Ca₂FNiO₃ in P4/nmm
functional: HSE06 hybrid DFT
V/N: 11.8 Å3/atom

TiNi3 in I4/mmm
functional: PET-OMat-S (machine-learned potential)
bulk modulus K: 186 GPa

Ba₂Cr₂Cu₂S₅Te in Pm
functional: r2SCAN meta-GGA
formation energy from the elements: -1.22 eV per atom

Ag2Se3 in Immm
functional: HSE03+SOC
calculated band gap E_g: 0.00 eV

C6H2Al2Cl2O4 in P-1
functional: rVV10
remark: doubtful: two programs disagree under rVV10
effective mass of electrons: 2.29 m_e

As₂S₂Te in R3m
functional: HSE06+D3(BJ)
calculated smallest direct gap: 1.177 eV

C₂CdGeZr₄ in P-6m2
functional: PET-MAD-S 1.6 (machine-learned potential)
V/N: 17.5 Å3/atom

C₃₂H₁₆O₆ in P2₁/c, pressure: 2 GPa
functional: HSE06+D3(BJ)
calculated smallest direct gap: 1.525 eV

antifluorite Li2S in Fm-3m
functional: r2SCAN meta-GGA
calculated smallest direct gap: 4.851 eV

ScTi2VO6 in R3, R3 order with 25% unlike pairs
functional: r2SCAN meta-GGA
remark: doubtful: the gap is so narrow that the bands may be crossed or inverted
calculated band gap E_g: 0.06 eV

PbTe₃ in P4/nmm
functional: MACE-MPA-0 (machine-learned potential)
bulk modulus K: 38 GPa

AuNb₃ in P4/nmm
functional: HSE12
calculated band gap E_g: 0.00 eV
measured: AuNb3 (phase not stated): band gap = 0 eV (a metal, no gap)

CaIn₂O₆Si in Cc, pressure: 6 GPa
functional: PET-OMat-S (machine-learned potential)
V/N: 12.7 Å3/atom

rutile ruthenia, under biaxial strain of +1% in the (110) plane
functional: LDA (VWN)
calculated band gap E_g: 0.00 eV
measured: unstrained RuO2 (rutile, P42/mnm): band gap = 0 eV (metallic, no gap)

Zr2NbSb in P4/mmm
functional: r2SCAN meta-GGA
formation energy from the elements: -0.45 eV per atom

WS2 in P-6m2
functional: GFN1-xTB (tight binding)
remark: doubtful: it relaxed to a cell whose proportions differ from the given one's by over 8%
m_h* (harmonic average over directions): 0.700 m_e
measured: WS2 (single layer, P63/mmc): hole mass = 0.4 m_e (monolayer, film, 110 K, ARPES)

CoFe7 in Fm-3m
functional: EAM (force field)
remark: doubtful: the cell is unstable against strain in DFT
bulk modulus K: 117 GPa

tetragonal perovskite strontium tin oxide, -3.6% axial strain in the [110] direction
functional: DFT (PBEsol)
V/N: 13.0 Å3/atom
measured: unstrained SrSnO3 (Pnma): volume = 13.07 Å³/atom (diffraction)

calcium fluorotitanate (CaTiF₆) in R-3
functional: DFT-LDA
remark: doubtful: it relaxed to a cell whose proportions differ from the given one's by over 8%
V/N: 13.6 Å3/atom
measured: CaTiF6 (R-3m): volume = 16.99 Å³/atom (diffraction)

HgCd3SeTe3 in Cm
functional: HSE06 hybrid DFT
volumetric mass density: 6.147 g/cm3
average nearest-neighbor distance: 2.758 Å
cell parameter a: 16.91 Å
b lattice parameter: 4.572 Å
lattice constant c: 7.901 Å
∠(a, c) of the conventional cell: 117.8 degrees

Mg₂MnN₄P in Fmm2
functional: HSE06 hybrid DFT
largest local spin magnetic moment μ_spin: 3.587 μ_B

RbBeSb in P63/mmc
functional: DFT (PBEsol)
elastic tensor component C13: 7.60 GPa
elastic tensor component C33: 50.17 GPa
elastic tensor component C44: 14.60 GPa
Poisson's ratio (Hill): 0.209
longitudinal sound velocity v_l (polycrystalline): 3.929 km/s
transverse elastic wave velocity in the polycrystal: 2.384 km/s

C9H5N in P-1, at 0.5 GPa
functional: r2SCAN+D3(BJ)
m_h* (harmonic average over directions): 2.841 m_e

VMn2GaO6 in R3, -1.6% biaxial strain in the (0001) plane
functional: DFT (PBEsol)
V/N: 9.8 Å3/atom

Mo₃Se₆Te₂Ti in Cm
functional: r2SCAN+D3(BJ)
mean distance d_avg of the 6 nearest atoms from the Ti site: 2.646 Å

CdF₃Na in R3c, +1% axial strain in the [11-20] direction
functional: DD-PBE0
calculated band gap E_g: 8.31 eV

AlInO₃ in R3c, under biaxial strain of -1.5% in the (0001) plane
functional: r2SCAN meta-GGA
remark: without LO-TO splitting
highest phonon wavenumber at q = 0 (without LO–TO splitting): 720 cm⁻¹

Cd₃GaZr₂ in Fmmm
functional: DFT (PBEsol)
V/N: 19.8 Å3/atom

MoPt₅ in P-62m
functional: PET-OMAD-S (machine-learned potential)
formation energy from the elements: -0.22 eV per atom

AsP₃Pd₂Sr in Imm2, under biaxial strain of +0.8% in the (010) plane
functional: mBEEF
calculated band gap E_g: 0.00 eV

Cu₃Mg₂Si in R-3m
functional: MS-PBEl
N(E) within ~0.2 eV of E_F: 0.251 states/eV per atom

O₈Ta₃ in Pmma, +1.5% axial strain in the [010] direction
functional: r2SCAN meta-GGA
N(E) within ~0.4 eV of E_F: 0.427 states/eV per atom
strain energy: 5.734 meV atom⁻¹
σ_uniaxial (tensile > 0): 8.927 GPa